{"compound": "ramsdellite TiO2", "space_group": "Pnma, No. 62", "method": "r2SCAN+rVV10", "atomic volume [Å³/atom]": 11.1, "lab value": "volume 11.43 Å³/atom (diffraction)"}